DFT results

crystal & symmetry & case & experimental value & method & V/N [A^3/atom] \\
\hline
ordered Sn0.25Ge0.75O2 & No. 71 & - & - & GGA-PBEsol & 10 \\
SnSb2Se2Te2 & R3m & +2% uniaxial strain along [1-100] & - & DFT-LDA & 28 \\
CaCo2Ge2 & I4/mmm & - & - & AM05 & 16 \\
umangite (Cu3Se2) & - & - & volume 17.54 Å³/atom (diffraction) & r²SCAN & 17 \\
marcasite-type RuAs2 & No. 58 & - & volume 16.61 Å³/atom (diffraction) & DFT-LDA & 16 \\
ZrTaV2Si4 & No. 47 & - & - & GGA-PBEsol & 15 \\
BaMnF4 & No. 36 & (001)-layered antiferromagnetic order & BaMnF4 (Cmc21): volume 15.93 Å³/atom (255 K, diffraction) & GGA-PBE & 16 \\
B20 CoGe & - & - & - & DFT-LDA & 12 \\
ZrWO5 & No. 107 & - & - & PET-OMat-S (machine-learned potential) & 20 \\
In3Al3N5P & P3m1 & - & - & r²SCAN & 14 \\
CaTiCd4Sb4 & No. 10 & -2.4% axial strain in the [010] direction & - & GGA-PBEsol & 26 \\
Fe7CoPdNi5 & P4mm & -1.5% biaxial strain in the (001) plane & - & MACE-MPA-0 (machine-learned potential) & 12 \\
2H beta-GaSe & - & - & volume 24.24 Å³/atom (diffraction) & DFT-LDA & 24 \\
K2S2O4ClF & No. 6 & -2% axial strain in the [100] direction & - & SevenNet-l3i5 (machine-learned potential) & 21 \\
Hg2SeS & P-4m2 & -3.6% biaxial strain in the (100) plane & - & DFT-LDA & 26 \\
hcp Rh & No. 194 & -0.5% axial strain in the [0001] direction & unstrained Rh (Fm-3m): volume 13.75 Å³/atom (diffraction) & GFN1-xTB (tight binding) & 14 \\
In2BSb3 & Imm2 & +2.4% uniaxial strain along [001] & - & GGA-PBEsol & 28 \\
In5ScN6 & No. 157 & - & - & GFN1-xTB (tight binding) & 15 \\
GePN3 & Amm2 & - & - & DFT-LDA & 12 \\
zinc-blende CdSe & - & under an applied pressure of 8 GPa & CdSe (P63mc) at ambient pressure: volume 28.05 Å³/atom (diffraction) & Stillinger-Weber (force field) & 24 \\
HfTiO4 & P-4m2 & - & - & revPBE & 11 \\
Ge3Si5 & P3m1 & -1% biaxial strain in the (0001) plane & - & PET-MAD-S 1.6 (machine-learned potential) & 21 \\
LiBaLaTeO6 & No. 216 & - & - & r²SCAN & 13 \\
VMoAs2 & No. 187 & - & - & MACE-MPA-0 (machine-learned potential) & 16 \\
Ga4AlP5 & I-4m2 & - & - & GGA-PBE & 21 \\
InAlSe3 & No. 167 & under an applied pressure of 2 GPa & - & PET-OMat-S+D3(BJ) (machine-learned potential) & 22 \\
ordered Ge0.25Si0.75C & No. 156 & -0.75% axial strain in the [0001] direction & - & PET-OMat-S+D3(BJ) (machine-learned potential) & 11 \\
PtPd2 & No. 139 & -2% axial strain in the [100] direction & - & SevenNet-0 (machine-learned potential) & 15 \\
ZrPtSi & No. 216 & - & ZrPtSi (Pnma): volume 16.17 Å³/atom (295 K, diffraction) & PET-MAD-S 1.6 (machine-learned potential) & 19 \\
TaSbO5 & No. 107 & under an applied pressure of 7.5 GPa & - & GGA-PBE & 18 \\
Li3BaGaTe4 & No. 215 & - & - & PET-OMAD-S (machine-learned potential) & 33 \\
ordered W0.5Mo0.5N & No. 25 & +2% axial strain in the [100] direction & - & r²SCAN & 10 \\